{"formula": "magnesium chromate", "sg": "Cmcm, No. 63", "experiment": "volume 11.78 Å³/atom (diffraction)", "xc": "GGA-PBEsol", "average volume per atom [Å³ per atom]": 12}
{"formula": "In2BAlN4", "sg": "Cm, No. 8", "xc": "HSE06@PBE", "theoretical lowest direct bandgap [eV]": 1.792}